{"compound": "rubidium germanium trichloride", "space_group": "R3m", "method": "G0W0@r2SCAN", "G0W0-corrected r2SCAN minimum direct band gap [eV]": 2.98, "offset of the smallest direct gap above the band gap in G0W0 starting from r2SCAN [eV]": 0.00, "experiment": "RbGeCl3 (P21/m): optical gap = 3.9 eV (powder, UV-visible absorption edge)"}